DFT results

compound & space group & system & experimental value & method & remark & result \\
\hline
V2PtNi3 & P4/mmm & - & - & r2SCAN & - & enthalpy of formation -0.14 eV/atom \\
Ag$_2$BiSbO$_4$ & C2, monoclinic & in the K$_2$BiSbO$_4$ lattice & - & PBEsol & doubtful & static dielectric constant κ 11.6 \\
CdZnCr$_3$O$_8$ & P6$_3$mc, hexagonal & - & - & r2SCAN & - & magnetization M 0.46 μB per atom \\
RbKCdO$_2$ & I4mm, tetragonal & - & - & LDA & doubtful: it includes the strain energy of another functional's geometry & enthalpy of formation -1.27 eV/atom \\
Y2Si2O7 & P21/m & -1% biaxial strain in the (001) plane & - & HSE06 & - & computed bandgap energy 7.10 eV \\
Sc3TeS2 & P-3m1 & - & - & PET-MAD-S 1.6 (machine-learned potential) & doubtful: it includes the strain energy of another functional's geometry & enthalpy of formation -1.63 eV/atom \\
scandium trichloride & C2/m, monoclinic & external pressure of 2 GPa & ScCl3 (R-3) at ambient pressure: volume 26.11 Å³/atom (293 K, diffraction) & rev-vdW-DF2 & - & V/N 23.0 Å3/atom \\
Fe$_2$Pt$_3$Pd$_7$ & C2/m, monoclinic & - & - & SOGGA & - & magnetization M 0.77 μB per atom \\